Simulation summary

[r²SCAN+rVV10] tetragonal Ba2HFCl2 [P-4m2] (remark: doubtful): hole mass (harmonic mean over directions) = 3.588 m_e
[hybrid DFT (HSE06)] monoclinic BiSbTe3 [P2_1/m]: calculated smallest direct gap = 1.068 eV
[DFT (LDA)] WC-type niobium(III) nitride, [11-20]–[0001] shear strain: +3.6%: density of states within about 0.2 eV of the Fermi level = 0.137 states/eV per atom, energy relative to the unstrained cell = 10.45 meV/atom, shear stress = 8.679 GPa
[DFT (r2SCAN)] Pb4Sn2SeTe5 [P3m1]: volume = 33.1 Å³/atom
[DFT (r2SCAN)] rhombohedral Ge6SiC [R3m], uniaxial strain ∥ [0001]: -0.5%: lowest optical phonon at the zone centre (negative if imaginary) = 58.89 cm⁻¹
[rVV10] tetragonal BaMnAs [P4/nmm]: lowest optical phonon at the zone centre (negative if imaginary) = 58.13 cm⁻¹
[hybrid DFT (HSE06)] orthorhombic Cs2GeP2 [Ibam]: lattice constant a = 7.582 Å, lattice constant b = 14.34 Å, lattice constant c = 6.402 Å, density = 3.820 g/cm³, mean distance to the nearest neighbour = 2.841 Å, shortest distance from Ge to its first shell of neighbours = 2.362 Å
[DFT (LDA)] tetragonal Cs2K2Mg4SbP3 [I4mm]: lowest optical phonon at the zone centre (negative if imaginary) = 47.14 cm⁻¹
[vdW-DF2] monoclinic ScAl3N4 [Pm], +3% biaxial strain parallel to (100), zero out-of-plane strain: energy relative to the unstrained cell = 25.29 meV/atom, mean in-plane stress, positive in tension = 10.76 GPa
[DFT (PBEsol)] monoclinic CsAlS2 [C2/c], uniaxial strain ∥ [010]: +2.4%: volume = 30.4 Å³/atom
[rVV10] monoclinic HfSnPt2Se8 [P2/m] (remark: doubtful: the gap is so narrow that the bands may be crossed or inverted): calculated band gap = 0.01 eV
[WC] tetragonal Rh4NiAu [P4/mmm]: density of states within about 0.2 eV of the Fermi level = 1.663 states/eV per atom
[DFT (r2SCAN)] orthorhombic Zr2AuAg [Pmm2]: density of states within about 0.2 eV of the Fermi level = 0.934 states/eV per atom, mean Fermi velocity = 3.615 10⁵ m/s, Drude plasma energy (mean over directions) = 4.946 eV, resistivity times mean free path, ρλ (mean over directions) = 10.11 10⁻¹⁶ Ω m²
[HISS] trigonal SrMgPd2Zn2 [P-3m1]: density of states within about 0.2 eV of the Fermi level = 0.350 states/eV per atom
[BEEF-vdW] tetragonal In2GaAlAs4 [P-4m2]: volume = 27.0 Å³/atom
[PET-MAD-S 1.6 (machine-learned potential)] tetragonal MgHf2Ti [P4/mmm]: energy of formation = 0.09 eV/atom
[MS0] orthorhombic CdZn3Te3Se [Pmm2]: calculated band gap = 1.06 eV
[DFT (PBEsol)] orthorhombic CaLaRhCu [Amm2]: lowest optical phonon at the zone centre (negative if imaginary) = 78.87 cm⁻¹
[DFT (r2SCAN)] tetragonal magnesium dicarbide (MgC2) [P4_2/mnm], +1% biaxial strain parallel to (001), zero out-of-plane strain (remark: without LO-TO splitting): top optical phonon = 1961 cm-1
[DFT (r2SCAN)] fergusonite lanthanum orthoniobate [C2/c], +2% biaxial strain parallel to (010), zero out-of-plane strain: mean distance to the nearest neighbour = 1.984 Å, shortest distance from O to its first shell of neighbours = 1.858 Å, longest distance from O to its first shell of neighbours = 1.904 Å
[DFT (LDA)] tetragonal LaFe2Ge2 [I4/mmm], uniaxial strain ∥ [100]: +1.6%: volume = 16.4 Å³/atom
[LAK] tetragonal SrScPd2Al [I-4m2]: density of states within about 0.2 eV of the Fermi level = 0.638 states/eV per atom
[DFT (LDA)] In2Al5As6Sb [R3m]: energy of formation = -0.34 eV/atom
[PET-OMat-S+D3(BJ) (machine-learned potential)] MgSiO3 post-perovskite [Cmcm], +1% uniaxial strain along [010]: volume = 8.3 Å³/atom; vs measured: unstrained MgSiO3 (Pbca): volume 10.39 Å³/atom (diffraction)